PBEsol+D3(BJ) run on NaLaOsH₆ in #216 finished: volume = 10.2 Å³/atom
HISS run on LaMgAg₂In₂ in #164 (remark: without LO-TO splitting) finished: highest zone-center phonon frequency = 188 cm-1
PBE0 run on NaICl₂ in #15, (001) biaxial strain, ε∥ = +2%, ε⊥ = 0 (remark: without LO-TO splitting) finished: highest zone-center phonon frequency = 266 cm-1
PBEsol run on K₄Na₂AsP in #187 finished: elastic constant C13 = 8.75 GPa, elastic constant C33 = 29.89 GPa, elastic constant C44 = 10.09 GPa, Poisson's ratio (Hill average) = 0.239, longitudinal speed of sound in a polycrystal = 3.972 km/s, transverse speed of sound in a polycrystal = 2.326 km/s
PBEsol run on ordered AlAs₀.₂Sb₀.₈ in #119 finished: hole mass (harmonic mean over directions) = 0.184 m_e, shear modulus (Hill average) = 30.45 GPa, Young's modulus (Hill average) = 77.48 GPa, elastic constant C11 = 103.3 GPa, elastic constant C12 = 24.70 GPa
r2SCAN run on Cd₂SnSiP₄ in #82, (110) biaxial strain, ε∥ = +2.4%, ε⊥ = 0 finished: calculated smallest direct gap = 1.272 eV
HISS run on ZrRu₃Si₂ in #191 finished: volume = 14.8 Å³/atom
r2SCAN+rVV10 run on La2NiTe in R-3m finished: formation energy = -0.94 eV/atom
HSE06 run on SnGe in P63mc finished: density of states within about 0.2 eV of the Fermi level = 0.008 states/eV per atom
HSE06 run on Pd in #225, +3.6% uniaxial deformation along [110], cell otherwise fixed finished: density of states within about 0.2 eV of the Fermi level = 1.540 states/eV per atom, mean Fermi velocity = 3.681 10⁵ m/s
GFN1-xTB (tight binding) run on Ge₂Sn in #119 finished: volume = 26.8 Å³/atom
MS0 run on BaLu₂S₄ in #227 finished: volume = 28.5 Å³/atom; vs experimental value: BaLu2S4 (Pnma): volume = 24.44 Å³/atom (293 K, diffraction)
r2SCAN run on Cs₄PI in #166 finished: formation energy = -0.83 eV/atom
LDA run on Sn₃Te₄ in #166 finished: volume = 30.6 Å³/atom
PBEsol run on NaLuS2 in R-3m finished: lowest optical phonon at the zone centre (negative if imaginary) = 121.5 cm⁻¹, mean lattice thermal conductivity at 300 K = 4.436 W/(m K), lattice thermal conductivity across the c axis at 300 K = 5.558 W/(m K), lattice thermal conductivity along the c axis at 300 K = 2.193 W/(m K), mean lattice thermal conductivity at 300 K with a single isotope of each element = 4.450 W/(m K)
r2SCAN run on Ge2W in I4/mmm finished: density = 12.10 g/cm³, mean distance to the nearest neighbour = 2.669 Å, lattice constant a = 3.324 Å, lattice constant c = 8.178 Å, mean distance from the Ge site to its 14 nearest neighbours = 2.894 Å; vs experimental value: density = 12.1 g/cm³ (MoSi2 type, X-ray density, Ge-rich limit of homogeneity range, X-ray powder diffraction), a = 3.32, c = 8.192 Å (MoSi2 type, Ge-rich limit of homogeneity range, quenched from 77 kbar synthesis, X-ray powder diffraction)